Relaxed structures from a DFT study of interstitial Au in PbZrO3 (Pbam)

They can include metastable forms and reference structures, such as a clean host or a free molecule. Learned potentials proposed many of the starting structures, and made any amorphous part.

A periodic cell (AuO48Pb16Zr16, charge -5), relaxed in r2SCAN:
81
Lattice="-5.9157 0 8.2202 5.9157 0 8.2202 0 11.8259 0" pbc="T T T"
O 0.035 8.709 1.623
O 0.045 0.131 2.041
Zr 1.434 4.461 2.033
O 0.17 2.876 2.144
Zr 1.22 10.268 2.205
O 0.018 5.889 2.316
Pb 1.371 1.529 3.855
Pb -1.478 10.22 3.864
O -1.551 1.53 4.098
O 1.73 4.103 4.121
O -1.604 7.775 4.063
O 1.961 10.189 4.135
Pb -1.691 4.407 4.27
Pb 1.496 7.262 4.278
O -2.88 5.862 5.713
O -0.062 5.853 5.73
O 2.864 6.048 5.808
O 0.366 0.389 6.082
O -3.37 0.456 6.128
Zr 1.336 10.358 6.124
Zr -1.472 1.384 6.151
Zr 4.389 1.447 6.205
Zr 1.392 4.406 6.165
Zr -1.45 7.427 6.173
O 0.452 8.412 6.189
Zr -4.38 10.349 6.184
O -2.752 3.144 6.26
O -0.072 3.057 6.266
O -3.433 8.395 6.273
O 3.091 3.115 6.356
O 3.016 11.784 6.358
O 3.015 8.895 6.575
Au -1.558 10.254 6.6
Pb 4.349 10.303 7.932
O -1.468 1.508 8.228
O 4.69 1.641 8.212
Pb -1.621 4.084 8.197
Pb 4.119 4.233 8.213
O -4.261 4.622 8.211
O 1.691 4.738 8.199
O 4.306 6.908 8.19
O -1.554 7.046 8.178
Pb 1.619 7.58 8.189
O 1.379 10.507 8.21
Pb 1.378 1.124 8.306
Pb -4.376 7.523 8.295
O -4.45 10.609 8.276
Pb -4.524 1.178 8.356
Pb -1.548 10.352 9.257
O 2.908 8.749 9.847
O 2.923 0.121 9.964
O 3.09 3.098 10.014
O -3.104 8.699 9.957
O 0.056 8.789 10.028
O 0.003 3.009 10.137
O -2.737 3.17 10.188
Zr 4.433 7.298 10.227
O 0.24 0.196 10.299
Zr -1.44 1.466 10.318
Zr 4.383 1.496 10.258
Zr 1.438 4.434 10.29
Zr -1.431 7.293 10.266
O -3.262 0.402 10.359
Zr 1.681 10.326 10.394
O -0.017 5.868 10.535
O -2.93 5.9 10.635
O 2.966 5.9 10.613
Pb -1.786 4.352 12.193
O 1.687 4.067 12.311
O -1.523 7.826 12.332
O -1.521 1.661 12.354
O 1.104 10.135 12.368
Pb -1.472 10.239 12.411
Pb 1.682 7.302 12.493
Pb 1.326 1.537 12.629
O 0.108 5.986 14.124
O 0.17 2.857 14.301
O -0.051 11.802 14.342
Zr 1.452 4.42 14.388
Zr -1.433 7.366 14.392
O -0.096 8.935 14.772

A periodic cell (AuO48Pb16Zr16, charge +5), relaxed in HSE06 with forces of up to 0.11 eV/Å left:
81
Lattice="-5.9157 0 8.2202 5.9157 0 8.2202 0 11.8259 0" pbc="T T T"
O -0.232 9.121 1.794
O 0.158 2.924 1.871
Zr -1.412 7.412 2.011
Zr 1.449 4.62 2.081
O 0.056 6.015 2.15
O 0.134 0.155 2.287
Pb -1.761 4.468 3.997
O -1.539 1.754 4.13
O 1.682 4.199 4.108
O -1.606 7.704 4.089
O 1.273 10.033 4.064
Pb 1.835 7.459 4.24
Pb -1.118 10.199 4.195
Pb 1.262 1.585 4.747
O 3.058 5.868 5.843
O -0.043 0.003 5.862
O 2.852 0.062 6.027
O -2.702 5.595 5.966
O 0.148 6.072 6.046
Zr 4.313 1.474 6.074
Zr -1.426 7.354 6.126
Zr -1.57 1.417 6.178
Zr 1.417 4.538 6.159
O 2.729 8.684 6.247
Zr 1.526 10.306 6.16
O -3.061 11.814 6.247
O 0.097 2.872 6.281
O 3.035 3.015 6.319
O -3.154 8.652 6.345
O -0.253 9.064 6.264
O -3.162 2.689 6.747
Pb -4.725 1.223 7.38
O 4.894 1.176 8.142
Pb -1.845 4.516 8.107
O -1.09 1.141 8.212
Pb 4.151 4.359 8.181
O 1.79 4.773 8.207
O -4.137 4.889 8.224
O -1.754 7.079 8.206
O 4.137 7.145 8.2
Pb -4.164 7.376 8.201
Pb 1.756 7.39 8.191
Pb -1.202 10.296 8.188
Pb 4.696 10.408 8.185
O 1.196 10.571 8.187
O -4.766 10.838 8.165
Pb 1.234 1.49 8.283
O -2.943 2.916 9.98
O 3.15 3.076 9.985
Au -4.364 1.515 10.138
O 0.195 2.853 10.092
O -3.122 8.746 10.061
O 2.708 8.657 10.143
O -0.224 9.069 10.142
Zr -1.366 1.475 10.241
Zr -1.389 7.361 10.249
Zr -4.417 10.233 10.243
Zr 1.568 10.351 10.218
O 3 11.817 10.248
O -2.989 0.049 10.275
Zr 4.343 1.48 10.303
Zr 1.455 4.482 10.262
O 0.162 6.042 10.402
O 0.078 0.041 10.531
O -2.798 5.806 10.56
O 3.051 5.876 10.586
Pb 1.776 7.421 12.071
Pb 1.203 1.514 12.183
Pb -1.123 10.15 12.191
O -1.336 1.77 12.291
O 1.729 4.117 12.333
O -1.58 7.73 12.319
O 1.317 10.038 12.295
Pb -1.808 4.49 12.39
O 0.12 0.128 14.063
O 0.079 5.963 14.262
Zr 1.52 10.184 14.308
Zr 1.414 4.488 14.361
Zr -1.38 7.38 14.392
O 0.121 2.862 14.562
O -0.212 9.075 14.579

A periodic cell (AuO48Pb16Zr16, charge +4, net moment 1 μB), relaxed in HSE06 with forces of up to 0.19 eV/Å left:
81
Lattice="-5.9157 0 8.2202 5.9157 0 8.2202 0 11.8259 0" pbc="T T T"
O 0.141 2.912 1.903
O -0.262 9.105 1.86
Zr -1.42 7.392 2.024
Zr 1.45 4.608 2.068
O 0.049 5.998 2.15
O 0.108 0.114 2.25
Pb -1.797 4.425 4.013
O -1.516 1.748 4.103
O 1.676 4.198 4.107
O -1.616 7.722 4.091
O 1.275 10 4.079
Pb 1.844 7.465 4.206
Pb -1.113 10.237 4.174
Pb 1.336 1.608 4.788
O 3.07 5.851 5.846
O 0.026 0.037 5.855
O -2.735 5.683 5.947
O 2.886 0.042 5.994
O 0.137 6.074 6.05
Zr -1.563 1.429 6.13
Zr 4.351 1.462 6.127
Zr -1.427 7.375 6.122
Zr -4.381 10.228 6.122
Zr 1.423 4.555 6.156
Zr 1.531 10.312 6.156
O -2.989 11.791 6.186
O 0.138 2.877 6.286
O 3.026 2.998 6.294
O -3.166 8.65 6.327
O 2.72 8.675 6.255
O -0.264 9.093 6.28
O -2.988 2.874 6.521
Pb -4.649 1.347 7.459
Pb -1.85 4.482 8.044
O -1.129 1.161 8.205
O 4.721 1.218 8.169
Pb 4.133 4.344 8.184
O -4.141 4.827 8.212
O 1.791 4.775 8.202
O -1.754 7.106 8.201
O 4.143 7.157 8.2
Pb -4.146 7.393 8.175
Pb 1.761 7.41 8.201
Pb -1.198 10.306 8.19
Pb 4.734 10.38 8.187
O -4.738 10.569 8.185
O 1.195 10.573 8.192
Pb 1.205 1.487 8.288
O -2.953 2.902 10.037
O 3.128 3.083 9.999
O 0.172 2.862 10.084
O -3.142 8.693 10.087
O 2.701 8.653 10.14
O -0.234 9.06 10.135
Au -4.375 1.487 10.207
Zr -1.38 1.463 10.25
Zr -1.393 7.352 10.242
Zr -4.413 10.206 10.231
Zr 1.557 10.343 10.233
O -2.993 0.02 10.319
Zr 4.315 1.467 10.269
Zr 1.442 4.487 10.258
O 2.98 11.798 10.3
O 0.153 6.041 10.396
O 0.076 0.044 10.523
O -2.806 5.796 10.559
O 3.044 5.872 10.586
Pb 1.788 7.428 12.121
Pb 1.18 1.497 12.21
Pb -1.112 10.149 12.235
O -1.313 1.751 12.3
O 1.701 4.133 12.312
O -1.6 7.726 12.312
O 1.302 10.037 12.302
Pb -1.818 4.469 12.384
O 0.148 0.144 14.145
Zr 1.419 4.511 14.336
O 0.1 6.011 14.252
Zr -1.386 7.382 14.385
O 0.11 2.915 14.532
O -0.25 9.092 14.511

A periodic cell (AuO48Pb16Zr16, charge +3), relaxed in HSE06 with forces of up to 0.19 eV/Å left:
81
Lattice="-5.9157 0 8.2202 5.9157 0 8.2202 0 11.8259 0" pbc="T T T"
O 0.121 2.917 1.934
O -0.273 9.109 1.898
Zr -1.423 7.385 2.041
Zr 1.443 4.602 2.082
O 0.067 6.017 2.158
O 0.094 0.096 2.255
O -1.494 1.742 4.101
O 1.672 4.216 4.127
Pb -1.821 4.4 4.067
O -1.616 7.738 4.102
O 1.284 10.002 4.098
Pb 1.847 7.467 4.203
Pb -1.118 10.249 4.175
Pb 1.399 1.6 4.845
O 0.035 0.028 5.911
O -2.785 5.753 5.922
O 3.071 5.852 5.863
O 2.941 11.817 6.038
Zr -1.545 1.434 6.114
O 0.11 6.052 6.068
Zr -1.43 7.38 6.135
Zr -4.376 10.255 6.131
O -2.963 11.78 6.113
Zr 4.386 1.452 6.17
Zr 1.417 4.553 6.173
Zr 1.538 10.317 6.174
O 0.141 2.892 6.34
O 3.04 3.005 6.329
O -3.174 8.659 6.321
O 2.715 8.666 6.27
O -0.258 9.081 6.305
O -2.89 2.973 6.419
Pb -4.57 1.391 7.49
Pb -1.847 4.447 8.046
O -1.182 1.185 8.215
O 4.671 1.229 8.195
Pb 4.117 4.311 8.197
O -4.152 4.784 8.213
O 1.794 4.789 8.216
O -1.764 7.124 8.208
O 4.154 7.175 8.213
Pb -4.139 7.399 8.173
Pb 1.76 7.421 8.225
Pb -1.185 10.301 8.191
Pb 4.736 10.388 8.198
O -4.725 10.492 8.191
O 1.198 10.551 8.211
Pb 1.17 1.5 8.319
O 3.09 3.059 9.999
O -2.967 2.906 10.077
O 0.127 2.895 10.072
O 2.7 8.649 10.144
O -3.164 8.672 10.106
O -0.244 9.06 10.121
Zr -4.416 10.203 10.243
O -3.006 0.014 10.35
Au -4.394 1.486 10.269
Zr -1.404 1.46 10.27
Zr 4.305 1.458 10.275
Zr 1.432 4.491 10.27
Zr -1.397 7.356 10.253
Zr 1.55 10.333 10.253
O 3.003 11.756 10.332
O 0.148 6.048 10.402
O 0.098 0.078 10.509
O -2.814 5.796 10.557
O 3.051 5.864 10.597
Pb 1.804 7.418 12.179
Pb 1.148 1.484 12.255
O -1.33 1.744 12.31
O 1.688 4.144 12.308
O -1.617 7.726 12.32
O 1.287 10.022 12.307
Pb -1.127 10.152 12.315
Pb -1.826 4.454 12.399
O 0.123 0.115 14.132
O 0.103 6.029 14.25
Zr 1.408 4.506 14.339
Zr -1.395 7.378 14.401
O 0.093 2.937 14.479
O -0.271 9.102 14.481

A periodic cell (AuO48Pb16Zr16, charge +2, net moment 1 μB), relaxed in HSE06:
81
Lattice="-5.9157 0 8.2202 5.9157 0 8.2202 0 11.8259 0" pbc="T T T"
O -0.206 8.99 1.735
O 0.228 2.803 1.918
Zr 1.441 4.499 2.03
Zr 1.415 10.276 2.029
Zr -1.423 7.379 2.055
O 0.016 5.93 2.173
O -0.026 11.806 2.408
O -1.351 1.813 4.107
Pb 0.904 1.822 4.106
O 1.615 4.093 4.106
Pb -1.838 4.474 4.095
Pb 1.785 7.386 4.114
O -1.615 7.714 4.107
O 1.16 9.857 4.106
Pb -1.186 10.443 4.11
O -2.938 5.898 5.799
O 2.976 5.901 5.791
O -0.023 11.809 5.806
O 0.03 5.943 6.039
O -2.941 11.81 6.048
O 2.969 11.817 6.146
Zr -1.561 1.448 6.198
Zr 1.443 4.497 6.181
Zr -1.421 7.377 6.158
Zr 1.415 10.277 6.184
Zr -4.348 10.374 6.198
O 0.222 2.808 6.294
O -2.777 3.07 6.412
O 3.17 3.082 6.385
O -3.155 8.723 6.384
O 2.736 8.719 6.362
O -0.214 8.997 6.473
Pb 1.244 1.533 8.123
Pb 4.682 10.294 8.131
O -1.16 1.169 8.208
O 4.755 1.169 8.225
Pb -1.763 4.37 8.198
Pb 4.155 4.369 8.231
O -4.116 4.761 8.222
O 1.8 4.762 8.21
O -1.791 7.077 8.22
O 4.124 7.079 8.212
Pb -4.151 7.446 8.201
Pb 1.766 7.444 8.234
O -4.745 10.637 8.208
O 1.171 10.636 8.223
Pb -4.671 1.538 8.302
Pb -1.235 10.297 8.306
O 0.209 2.841 9.944
O -2.739 3.089 10.049
O 3.148 3.08 10.027
O 2.769 8.731 10.044
O -3.172 8.728 10.065
O -0.223 9.024 10.148
Zr 4.357 1.446 10.234
Zr -1.403 1.546 10.245
Zr -1.434 7.323 10.248
Zr 1.57 10.373 10.234
Zr 1.431 4.446 10.275
O -2.947 11.821 10.287
O -0.002 5.897 10.387
O 2.97 11.816 10.384
O 0.051 0.026 10.62
O -2.946 5.905 10.641
O 2.969 5.904 10.633
Pb 1.195 1.37 12.322
O -1.151 1.962 12.326
O 1.627 4.105 12.325
Pb -1.777 4.45 12.32
Pb 1.852 7.37 12.333
O -1.595 7.726 12.326
Pb -0.897 9.977 12.324
O 1.357 10.008 12.326
Au -2.944 11.82 12.326
O 0.054 0.03 14.032
O 0.01 5.908 14.265
Zr -1.403 1.547 14.406
Zr 1.434 4.445 14.375
Zr -1.431 7.322 14.405
O -0.228 9.03 14.505
O 0.202 2.848 14.711

A periodic cell (AuO48Pb16Zr16, charge +1), relaxed in HSE06 with forces of up to 0.13 eV/Å left:
81
Lattice="-5.9157 0 8.2202 5.9157 0 8.2202 0 11.8259 0" pbc="T T T"
O -0.201 8.994 1.735
O 0.176 2.849 1.879
Zr 1.426 4.505 2.025
Zr 1.431 10.293 2.049
Zr -1.422 7.39 2.053
O 0.016 5.949 2.164
O -0.031 11.817 2.392
O -1.46 1.778 4.107
Pb 0.888 1.848 4.103
O 1.62 4.203 4.105
Pb -1.859 4.476 4.093
Pb 1.817 7.383 4.117
O -1.624 7.736 4.106
O 1.11 9.827 4.106
Pb -1.191 10.45 4.111
O -2.931 5.891 5.783
O -0.026 11.819 5.821
O 2.983 5.895 5.859
O 0.032 5.963 6.049
O -2.937 11.804 6.106
Zr -1.571 1.454 6.2
Zr 1.428 4.502 6.186
Zr -1.421 7.388 6.161
Zr 1.43 10.293 6.163
Zr -4.338 10.365 6.203
O 2.968 11.818 6.159
O 0.171 2.852 6.333
O 2.752 8.727 6.33
O -2.794 3.068 6.44
O 3.15 3.07 6.36
O -3.149 8.713 6.397
O -0.21 9.002 6.471
Pb 1.227 1.528 8.128
Pb 4.699 10.299 8.139
O -1.162 1.172 8.224
O 4.752 1.173 8.209
Pb -1.769 4.364 8.226
Pb 4.149 4.363 8.202
O -4.122 4.768 8.213
O 1.793 4.765 8.219
O -1.785 7.08 8.211
O 4.129 7.078 8.221
Pb -4.145 7.448 8.232
Pb 1.771 7.445 8.205
O -4.741 10.631 8.225
O 1.174 10.631 8.206
Pb -4.688 1.533 8.296
Pb -1.22 10.301 8.299
O 0.199 2.841 9.943
O 3.134 3.08 10.003
O 2.776 8.722 10.029
O -2.757 3.079 10.074
O -3.154 8.739 10.096
O -0.175 8.984 10.107
Zr 4.344 1.452 10.231
Zr -1.415 7.32 10.244
Zr 1.577 10.363 10.23
Zr -1.418 1.531 10.265
Zr 1.432 4.434 10.273
O -2.949 11.823 10.273
O 2.969 11.813 10.326
O 0.008 5.886 10.375
O 0.055 0.018 10.607
O -2.944 5.905 10.572
O 2.975 5.899 10.649
Au -2.948 -0.001 12.326
Pb 1.2 1.359 12.322
O -1.103 1.989 12.326
O 1.638 4.081 12.325
Pb -1.811 4.459 12.318
Pb 1.877 7.38 12.334
O -1.592 7.616 12.327
Pb -0.886 9.957 12.328
O 1.46 10.037 12.326
O 0.059 0.022 14.046
O 0.021 5.896 14.277
Zr -1.419 1.531 14.386
Zr 1.436 4.433 14.376
Zr -1.413 7.316 14.41
O -0.18 8.987 14.546
O 0.191 2.849 14.714

A periodic cell (AuO48Pb16Zr16, net moment 1 μB), relaxed in HSE06:
81
Lattice="-5.9157 0 8.2202 5.9157 0 8.2202 0 11.8259 0" pbc="T T T"
O -0.18 8.985 1.814
O 0.185 2.848 1.903
Zr 1.422 4.509 2.028
Zr -1.414 7.404 2.049
O 0 5.934 2.167
O -0.007 11.821 2.384
O -1.492 1.733 4.107
Pb 0.909 1.847 4.103
O 1.66 4.187 4.105
Pb -1.858 4.483 4.092
Pb 1.818 7.439 4.117
O -1.643 7.731 4.107
O 1.196 9.878 4.106
Pb -1.122 10.401 4.112
O -0.001 -0.001 5.831
O -2.937 5.891 5.768
O 2.982 5.891 5.882
O 0.018 5.948 6.046
Zr -1.563 1.449 6.186
Zr 1.424 4.505 6.183
Zr -1.412 7.401 6.165
Zr 1.477 10.343 6.194
Zr -4.354 10.364 6.187
O -2.932 11.794 6.178
O 0.179 2.853 6.311
O -2.791 3.063 6.445
O 3.142 3.055 6.38
O -3.156 8.713 6.404
O 2.753 8.723 6.352
O -0.19 8.994 6.393
O 2.99 11.778 6.501
Pb 1.253 1.501 8.127
Pb 4.655 10.338 8.139
O -1.115 1.189 8.203
O 4.8 1.189 8.231
Pb -1.773 4.349 8.229
Pb 4.144 4.349 8.197
O -4.131 4.76 8.213
O 1.784 4.757 8.219
O -1.777 7.087 8.211
O 4.138 7.083 8.221
Pb -4.141 7.465 8.236
Pb 1.776 7.463 8.202
O -4.798 10.593 8.199
O 1.118 10.592 8.232
Pb -4.661 1.504 8.301
Pb -1.261 10.34 8.297
O -2.934 11.789 9.929
O 0.183 2.845 9.984
O 3.137 3.075 9.998
O 2.771 8.724 10.02
O -2.764 3.067 10.056
O -3.152 8.737 10.075
O -0.193 8.985 10.146
Zr 4.353 1.447 10.245
Zr -1.456 1.485 10.243
Zr -1.416 7.321 10.247
Zr -4.439 10.343 10.24
Zr 1.561 10.362 10.246
Zr 1.42 4.422 10.266
O 2.974 11.803 10.254
O 0.007 5.889 10.387
O -2.947 5.905 10.549
O 0.043 0.019 10.602
O 2.969 5.899 10.664
Au -2.919 0.088 12.326
Pb 1.162 1.409 12.321
O -1.105 2 12.326
O 1.646 4.078 12.325
Pb -1.805 4.426 12.317
Pb 1.867 7.36 12.338
O -1.648 7.634 12.327
Pb -0.928 9.989 12.328
O 1.457 10.066 12.326
O 0.049 0.023 14.048
O 0.023 5.901 14.265
Zr -1.455 1.486 14.408
Zr 1.424 4.42 14.384
Zr -1.413 7.317 14.406
O -0.2 8.99 14.505
O 0.175 2.853 14.671

A periodic cell (AuO48Pb16Zr16, charge -1), relaxed in HSE06 with forces of up to 0.13 eV/Å left:
81
Lattice="-5.9157 0 8.2202 5.9157 0 8.2202 0 11.8259 0" pbc="T T T"
O 0.155 2.88 1.887
O -0.168 8.98 1.946
Zr 1.413 4.535 2.035
Zr -1.421 7.42 2.047
O -0.019 5.938 2.177
O 0.029 0.029 2.346
O -1.574 1.683 4.109
Pb 0.895 1.892 4.104
O 1.666 4.207 4.107
Pb -1.873 4.505 4.102
Pb 1.797 7.546 4.117
O -1.693 7.739 4.109
O 1.295 9.954 4.108
Pb -1.059 10.322 4.11
O -2.949 5.886 5.758
O 0.031 0.028 5.877
O 2.966 5.904 5.94
O -0.009 5.944 6.04
Zr -1.569 1.44 6.18
Zr 1.414 4.532 6.181
Zr -1.42 7.418 6.171
Zr -4.384 10.361 6.181
Zr 1.498 10.398 6.228
O -2.918 11.766 6.247
O 0.152 2.883 6.337
O -0.172 8.981 6.269
O 3.135 3.051 6.374
O -3.168 8.714 6.411
O 2.749 8.731 6.364
O -2.81 3.047 6.462
O 3.043 11.698 6.673
Pb 1.222 1.544 8.137
Pb 4.561 10.424 8.147
O -1.117 1.197 8.213
O 4.798 1.194 8.226
Pb -1.788 4.328 8.246
Pb 4.128 4.33 8.185
O 1.759 4.748 8.224
O -4.157 4.75 8.213
O -1.764 7.114 8.21
O 4.15 7.112 8.227
Pb 1.779 7.5 8.186
O -4.834 10.521 8.187
O 1.089 10.515 8.249
Pb -4.689 1.539 8.299
Pb -4.135 7.499 8.258
Pb -1.354 10.425 8.295
O -2.883 11.709 9.75
O 0.166 2.86 9.963
O 3.11 3.052 9.98
O 2.751 8.716 10.025
O -2.777 3.057 10.063
O -3.158 8.745 10.066
O -0.207 8.988 10.204
Zr -4.416 10.4 10.21
O 2.997 11.766 10.192
Zr 4.346 1.44 10.256
Zr -1.488 1.463 10.289
Zr 1.41 4.43 10.264
Zr -1.425 7.336 10.251
Zr 1.531 10.361 10.258
O -0.008 5.89 10.407
O -2.962 5.918 10.496
O 0.045 0.037 10.597
O 2.962 5.889 10.679
Au -2.911 0.221 12.329
Pb 1.189 1.469 12.327
O -0.98 2.132 12.329
O 1.646 4.06 12.328
Pb -1.791 4.425 12.325
Pb 1.846 7.383 12.333
O -1.709 7.635 12.33
Pb -0.97 10.027 12.331
O 1.462 10.082 12.329
O 0.048 0.039 14.054
O -0.002 5.894 14.249
Zr -1.484 1.464 14.368
Zr 1.411 4.429 14.393
Zr -1.424 7.333 14.407
O -0.211 8.99 14.453
O 0.164 2.862 14.695

A periodic cell (AuO48Pb16Zr16, charge -2, net moment 1 μB), relaxed in HSE06:
81
Lattice="-5.9157 0 8.2202 5.9157 0 8.2202 0 11.8259 0" pbc="T T T"
O -0.007 11.819 1.7
Zr 1.421 4.468 2.026
Zr -1.439 7.354 2.027
O 0.198 2.826 2.075
O -0.216 8.996 2.093
O -0.007 5.913 2.257
O -1.179 1.377 4.11
Pb 1.279 1.744 4.114
O 1.683 4.127 4.11
Pb -1.776 4.581 4.127
Pb 1.79 7.27 4.096
O -1.71 7.695 4.109
Pb -1.281 10.077 4.105
O 1.192 10.446 4.109
O -2.925 5.874 5.828
O 2.9 5.949 5.846
O -0.025 5.901 5.958
O 0.2 2.824 6.145
O -0.213 8.994 6.122
O -3.015 0.015 6.224
Zr -1.511 1.42 6.158
O -2.784 3.08 6.183
Zr 1.419 4.474 6.193
Zr -1.44 7.361 6.191
O 2.76 8.739 6.208
Zr 1.512 10.396 6.154
O 2.99 11.815 6.232
O 3.189 3.171 6.317
O -3.206 8.657 6.328
O -0.009 11.819 6.52
Pb -4.764 1.478 8.161
O -1.403 1.761 8.213
O 4.519 1.762 8.226
Pb -1.775 4.113 8.209
Pb 4.139 4.12 8.232
O -4.196 4.534 8.221
O 1.72 4.54 8.217
O -1.722 7.292 8.217
O 4.191 7.288 8.222
Pb -4.155 7.706 8.242
Pb 1.764 7.699 8.195
O -4.571 10.047 8.22
O 1.337 10.044 8.22
Pb 4.77 10.36 8.19
Pb 1.156 1.478 8.271
Pb -1.144 10.361 8.252
O -0.004 0.007 9.646
O -2.729 3.168 10.123
O 2.704 8.653 10.111
O 2.907 0.008 10.212
O 0.197 2.833 10.225
O 3.125 3.074 10.247
Zr -1.428 7.314 10.25
O -3.164 8.731 10.236
O -2.915 11.805 10.213
Zr 4.405 1.423 10.281
Zr -1.499 1.479 10.321
Zr 1.413 4.509 10.251
O 0.003 5.926 10.265
O -0.244 9.019 10.305
Zr 1.486 10.348 10.334
Zr -4.404 10.4 10.284
O -3.008 5.946 10.595
O 2.998 5.872 10.609
Au 0.014 0.046 12.333
O -1.974 1.898 12.33
Pb 1.858 1.966 12.327
Pb -1.826 4.294 12.333
O 1.526 4.252 12.329
O -1.589 7.544 12.33
Pb 1.806 7.523 12.325
Pb -1.77 9.877 12.322
O 1.978 9.912 12.329
Zr -1.504 1.479 14.34
Zr 1.485 10.346 14.325
O 0.202 2.827 14.434
Zr 1.407 4.509 14.41
O -0.013 5.912 14.394
Zr -1.432 7.316 14.407
O -0.232 9.008 14.362
O -0.009 0.001 15.011

A periodic cell (AuO48Pb16Zr16, charge -3), relaxed in HSE06 with forces of up to 0.11 eV/Å left:
81
Lattice="-5.9157 0 8.2202 5.9157 0 8.2202 0 11.8259 0" pbc="T T T"
O 0.001 0.002 1.704
O 0.187 2.844 1.976
Zr 1.424 4.467 2.022
Zr -1.447 7.349 2.024
O -0.233 9 2.03
O 0.002 5.925 2.249
O -0.974 1.398 4.11
Pb 1.357 1.716 4.14
O 1.648 4.095 4.109
Pb -1.795 4.558 4.142
Pb 1.804 7.295 4.084
O -1.684 7.721 4.106
Pb -1.335 10.092 4.102
O 1.048 10.425 4.11
O -2.941 5.886 5.766
O 2.91 5.939 5.781
O -0.036 5.895 5.96
Zr -1.52 1.436 6.123
Zr 1.513 10.381 6.135
O -3.007 0.014 6.159
O 0.21 2.829 6.221
O -2.766 3.124 6.235
Zr 1.423 4.484 6.198
Zr -1.451 7.363 6.194
O 2.749 8.714 6.239
O -0.219 8.989 6.184
O 2.982 11.815 6.164
O 3.177 3.159 6.312
O -3.197 8.669 6.332
O -0.005 -0.001 6.513
Pb -4.75 1.458 8.227
Pb 1.164 1.468 8.21
O -1.461 1.7 8.192
O 4.444 1.694 8.243
Pb -1.745 4.091 8.219
Pb 4.168 4.09 8.229
O -4.168 4.612 8.226
O 1.741 4.608 8.212
O -1.747 7.226 8.213
O 4.157 7.231 8.224
Pb -4.192 7.725 8.218
Pb 1.739 7.72 8.209
O -4.528 10.106 8.232
O 1.376 10.097 8.213
Pb -1.146 10.383 8.213
Pb 4.771 10.375 8.234
O -0.001 0.017 9.644
O 0.156 2.877 10.094
O -2.749 3.147 10.119
O 2.697 8.655 10.111
O 3.129 3.104 10.197
Zr 1.413 4.489 10.25
Zr -1.427 7.324 10.244
O -3.198 8.68 10.19
O -0.243 9.006 10.199
O 2.919 0 10.286
Zr 4.399 1.44 10.317
Zr -1.47 1.48 10.313
O 0.013 5.934 10.303
Zr -4.398 10.382 10.306
Zr 1.454 10.356 10.347
O -2.909 11.793 10.266
O -2.988 5.929 10.664
O 2.989 5.878 10.667
Au 0.019 0.051 12.341
O -1.914 1.893 12.33
Pb 1.944 1.855 12.33
O 1.501 4.164 12.332
Pb -1.829 4.319 12.342
Pb 1.804 7.496 12.316
O -1.55 7.617 12.33
O 1.963 9.889 12.33
Pb -1.839 9.983 12.298
Zr 1.455 10.35 14.314
Zr -1.476 1.477 14.353
Zr 1.402 4.493 14.417
O -0.017 5.909 14.357
Zr -1.43 7.335 14.406
O -0.203 8.975 14.49
O 0.167 2.865 14.571
O -0.007 0.008 15.015

A periodic cell (AuO48Pb16Zr16, charge -4, net moment 1 μB), relaxed in HSE06 with forces of up to 0.14 eV/Å left:
81
Lattice="-5.9157 0 8.2202 5.9157 0 8.2202 0 11.8259 0" pbc="T T T"
O -0.01 0 1.71
O 0.213 2.826 2.007
Zr 1.436 4.482 2.016
Zr -1.451 7.348 2.017
O -0.22 8.995 1.996
O -0.008 5.912 2.264
O -0.967 1.406 4.112
Pb 1.354 1.729 4.105
O 1.657 4.093 4.109
Pb -1.846 4.564 4.103
Pb 1.831 7.265 4.115
O -1.67 7.733 4.109
Pb -1.366 10.094 4.114
O 0.953 10.42 4.107
O -2.934 5.887 5.767
O 2.926 5.929 5.764
O -0.004 5.915 5.954
Zr -1.543 1.461 6.114
Zr 1.536 10.358 6.105
O 2.946 0.029 6.216
O 0.206 2.83 6.221
O -2.776 3.119 6.245
Zr 1.437 4.476 6.204
Zr -1.451 7.342 6.2
O -0.227 8.998 6.213
O -2.954 11.792 6.204
O 3.162 3.143 6.321
O -3.187 8.674 6.311
O 2.747 8.685 6.26
O -0.003 11.824 6.509
Pb 1.2 1.411 8.101
Pb -1.202 10.407 8.1
O -1.46 1.707 8.18
Pb -1.725 4.069 8.245
Pb 4.19 4.078 8.194
O -4.187 4.623 8.224
O 1.725 4.63 8.214
O -1.742 7.202 8.214
O 4.178 7.195 8.226
Pb 1.712 7.745 8.245
Pb -4.204 7.754 8.193
O 1.433 10.114 8.176
Pb -4.728 1.418 8.339
O 4.465 1.711 8.264
O -4.473 10.119 8.259
Pb 4.702 10.416 8.338
O -0.005 11.824 9.534
O 0.121 2.908 10.097
O -2.743 3.152 10.129
O 2.739 8.683 10.117
O -0.124 8.91 10.097
O -2.976 0.035 10.232
O 3.155 3.139 10.181
Zr 1.401 4.479 10.244
Zr -1.418 7.349 10.245
O -3.155 8.704 10.191
O 2.955 11.798 10.225
Zr -1.43 1.444 10.304
Zr 4.368 1.466 10.332
Zr -4.385 10.363 10.328
Zr 1.422 10.376 10.304
O -0.015 5.908 10.354
O -2.996 5.937 10.674
O 2.976 5.895 10.672
Pb 1.901 1.761 12.318
O -1.888 1.891 12.331
O 1.558 4.115 12.328
Pb -1.804 4.264 12.322
Pb 1.796 7.557 12.338
O -1.57 7.71 12.331
O 1.874 9.931 12.328
Pb -1.928 10.064 12.341
Au -0.011 11.819 12.33
O 0 5.918 14.305
Zr -1.435 1.451 14.357
Zr 1.403 4.475 14.412
Zr -1.417 7.345 14.416
Zr 1.417 10.383 14.354
O 0.11 2.916 14.562
O -0.135 8.917 14.562
O -0.009 0 15.125
